Q: What does r²SCAN, of the electrons alone, at long wavelengths give for SrTeO₃ (R3c)?
A: The RI is 1.919 and the Δn is 0.093.

Q: What does r²SCAN give for LiZnSi₂P (R3m) (remark: without LO-TO splitting)?
A: The ω_max(Γ) is 513 1/cm.

Task: estimate the GGA-PBEsol result for TlThTe (P4/nmm).
Answer: mass density 10.85 g/cm^3 and total density of states (TDOS) at EF 0.52 per eV per atom

Q: What does GGA-PBEsol give for Zr3Ru3SiP2 (P-62m)?
A: The magnetic moment per atom is 0.00 μB per atom.

Task: estimate the r²SCAN result for Li₂MgTiO₄ (I-4m2).
Answer: magnetic moment per atom 0.00 μB per atom

Q: What does r²SCAN give for Ti2B2N (P-6m2)?
A: The magnetic moment per atom is 0.00 μB per atom.

Task: estimate the HSE result for K₂TiO₂S (C2/c).
Answer: calculated smallest direct gap 3.98 eV, mass density 2.68 g/cm^3 and decomposition energy ΔEd (compound minus competing phases) -3 meV per atom

Task: estimate the HSE06+D3 result for Ga(NH₃)H₃ (P-3).
Answer: calculated smallest direct gap 6.62 eV, mass density 1.50 g/cm^3 and decomposition energy ΔEd (compound minus competing phases) 40 meV per atom

Q: What does r²SCAN+D4 give for ThNF (R-3m)?
A: The total (electronic + ionic) dielectric constant is 18.4.

Task: estimate the r²SCAN+rVV10 result for Mg₂PdIn₂ (I4/mmm).
Answer: average volume per atom 20.3 Å³ per atom

Q: What does r²SCAN give for CaGaGe (P6₃/mmc)?
A: The energy width of the hyperbolic regime is 0.00 eV, the chroma is 2, the lightness L* is 77, the CIELAB red–green component is 1, the CIE b* is 1 and the lowest plasma energy ħω_p over all polarisations is 1.84 eV.

Q: What does r²SCAN give for Zn2TiO4 (Cc)?
A: The decomposition energy ΔEd (compound minus competing phases) is 30 meV per atom.

Q: What does r²SCAN give for SrPtAl (Pnma)?
A: The mass density is 7.55 g/cm^3, the decomposition energy ΔEd (compound minus competing phases) is 56 meV per atom, the atomisation energy per atom is 4.58 eV/atom and the total density of states (TDOS) at EF is 0.49 per eV per atom.

Q: What does r²SCAN+rVV10 give for ScCuP₂ (P4/nmm)?
A: The formation energy is -0.91 eV/atom.

Task: estimate the r²SCAN result for Li5CuIn3 (P3m1).
Answer: formation energy -0.30 eV/atom

Task: estimate the PBEsol, harmonic result for RuOsSi2 (Fm-3m) (element: Ru).
Answer: lowest zone-centre optic phonon wavenumber calculated with PBEsol (negative when imaginary) 222 1/cm, GGA-PBEsol frequency of the top Gamma-point phonon excluding the LO shift 341 1/cm, PBEsol-calculated frequency of the lowest-lying cell-doubling phonon (negative for an unstable mode) 106 1/cm, largest imaginary phonon frequency from PBEsol (shown as negative, 0 if none) 0 1/cm, maximum lattice vibrational frequency at the PBEsol level 502 1/cm and PBEsol mean phonon frequency ⟨ω⟩ 243 1/cm

Q: What does r²SCAN, for the best-conducting or the mean polarisation give for BaPt₂B₂ (Cmcm)?
A: The energy of the lowest-lying plasmon mode for the most conducting or the mean polarization is 16.52 eV.

Task: estimate the PBEsol, at 300 K with vibrations result for In₄Sb₃Te (P-43m).
Answer: finite-temperature volume V at room temperature (DFT-PBEsol, vibrations included) 36.32 Å³ per atom

Q: What does r²SCAN give for Hg₂MoO₄·H₂O (P1)?
A: The average volume per atom is 17.2 Å³ per atom.

Q: What does HSE give for MgAl₄O₇ (R-3)?
A: The calculated smallest direct gap is 6.27 eV.

Q: What does r²SCAN give for Pb2TeO5 (C2/c)?
A: The magnetic moment per atom is 0.00 μB per atom.

Task: estimate the r²SCAN result for Rb₃BiS₄ (R3c).
Answer: formation energy -0.92 eV/atom

Task: estimate the r²SCAN+rVV10 result for Cs₂SrBr₄ (I-42d).
Answer: lowest optic-mode frequency ω_opt,min -38 1/cm and phonon ω_max 162 1/cm

Q: What does rev-vdW-DF2 give for ZnCN₂ (I-4m2)?
A: The average volume per atom is 13.1 Å³ per atom.
Measurements on ZnCN2 (I-42d) find a volume of 13.16 Å³/atom (293 K, diffraction).